Calculated properties

1. tungsten dinitride (WN2) (No. 227): r2SCAN+rVV10 ρ 4.59 g/cm³, signed distance to the hull of all other phases (positive above) 275 meV atom⁻¹, cohesion energy 6.25 eV atom⁻¹; vs measured: WN2 (phase not stated): density = 7.7 g/cm³ (298 K)
2. Mo2Nb3RbO14 (No. 166): hybrid DFT (HSE06) calculated minimum direct band gap 3.64 eV, calculated E_g (with SOC) 3.60 eV, ρ 3.85 g/cm³, signed distance to the hull of all other phases (positive above) -18 meV atom⁻¹
3. WTaC2 (No. 194): DFT (r2SCAN) volume per atom 11.0 Å3/atom
4. K3Cu3W2S7 (P21): hybrid DFT (HSE06) calculated energy band gap 0.65 eV
5. HgZrMgB3 (No. 164): DFT (r2SCAN) volume per atom 12.8 Å3/atom
6. LaLi3Sb2 (No. 164), (01-12) slab: DFT (r2SCAN) γ_surf 0.59 J/m2
7. CuLuSe2 (No. 12): DFT (r2SCAN) formation enthalpy -1.36 eV atom⁻¹
8. NiRh3Al5O (P-4m2): DFT (r2SCAN) calculated energy band gap 0.00 eV
9. Cu2SiS3 (No. 36): hybrid DFT (HSE06) calculated minimum direct band gap 1.09 eV; vs measured: Cu2SiS3 (Cc): band gap = 2.56 eV (powder)
10. HfPb3O8 (No. 15): hybrid DFT (HSE06) calculated minimum direct band gap 1.67 eV, calculated E_g (with SOC) 1.69 eV, ρ 9.74 g/cm³, signed distance to the hull of all other phases (positive above) 22 meV atom⁻¹
11. K3Pt3Si2Bi (No. 189): DFT (PBEsol) net magnetic moment μ 0.00 μ_B/atom
12. Au4Pd4NiTa (No. 12): DFT (r2SCAN) ρ 15.34 g/cm³, signed distance to the hull of all other phases (positive above) 47 meV atom⁻¹, cohesion energy 4.48 eV atom⁻¹, N(E_F) 0.42 per eV per atom
13. LiAs3O8 (P21/c): r2SCAN+rVV10 net magnetic moment μ 0.00 μ_B/atom
14. SnCdCu2Te2Se2 (No. 42), H interstitial (H_i): the study of a defect (r2SCAN+rVV10, against HSE06's band edges) defect formation energy (DFE) with E_F at the center of the band gap, under defect-favoring growth conditions 1.51 eV
15. Sr3Bi3Ge3O2H2Se9F (No. 12): r2SCAN+rVV10 formation enthalpy -1.14 eV atom⁻¹
16. VO2F·H2O (No. 1): r2SCAN+D4 K_0 33 GPa
17. Y2Se3 (C2/m): hybrid DFT (HSE06) calculated energy band gap 2.05 eV
18. VTiC2 (No. 166): r2SCAN+rVV10 ρ 5.41 g/cm³, signed distance to the hull of all other phases (positive above) 19 meV atom⁻¹, cohesion energy 7.12 eV atom⁻¹, N(E_F) 0.39 per eV per atom
19. Zn5Si28P4 (No. 10): r2SCAN+rVV10 ρ 2.66 g/cm³, cohesion energy 4.27 eV atom⁻¹
20. Cd5ZnOHS5Cl (No. 6), (001) slab: HSE06, as a correction to r2SCAN+rVV10 E_vac − E_VBM (HSE06) 7.65 eV, depth of the HSE06 conduction band edge below the vacuum level at the most stable surface 5.20 eV
21. Nb4Ta2CuBa4CsO20 (No. 6): hybrid DFT (HSE06) calculated energy band gap 2.05 eV
22. Sn5Au6 (No. 15): DFT (r2SCAN) ρ 11.82 g/cm³, signed distance to the hull of all other phases (positive above) 63 meV atom⁻¹, cohesion energy 3.40 eV atom⁻¹, N(E_F) 0.34 per eV per atom
23. C4H4O4N4 (Pna21): derived from HSE06, and from the study of self-trapping (r2SCAN+rVV10, with the carrier's self-interaction removed), with any spin-orbit correction calculated bandgap with any SOC correction, minus the depth of the hole polaron level 2.73 eV
24. ScBO (R-3m): r2SCAN+rVV10 formation enthalpy -2.19 eV atom⁻¹
25. IrBaGeO (No. 129): r2SCAN+rVV10 K_0 119 GPa
26. AlNiLi2 (No. 216), (331) slab, spin-restricted: DFT (r2SCAN) γ_surf 1.03 J/m2
27. BaCaMgWO6 (P1): DFT (r2SCAN) net magnetic moment μ 0.00 μ_B/atom
28. Ta2Mg5Li4O12 (No. 5): DFT (r2SCAN) volume per atom 9.7 Å3/atom
29. Be2BPN4 (No. 20): DD-r2SCANH energy by which the lowest direct gap exceeds the band gap with the DD-r2SCANH functional 0.31 eV
30. AuCu11Sr3CsO16 (No. 12): hybrid DFT (HSE06) formation enthalpy -1.06 eV atom⁻¹
31. Ba2Zn(BO3)2 (C2/m): DFT (r2SCAN) signed distance to the hull of all other phases (positive above) 19 meV atom⁻¹
32. NiSr4Ba (No. 15): DFT (r2SCAN) particle elongation (Gibbs–Wulff construction) 1.17, flatness of the equilibrium crystal habit 1.01, percentage of total facet area from the dominant form in the equilibrium morphology 20 %, average surface energy γ_avg of the Wulff particle 0.41 J/m2, E_f of a 5 nm nanoparticle 0.187 eV atom⁻¹, equilibrium crystal shape (ECS) sphericity Ψ 0.94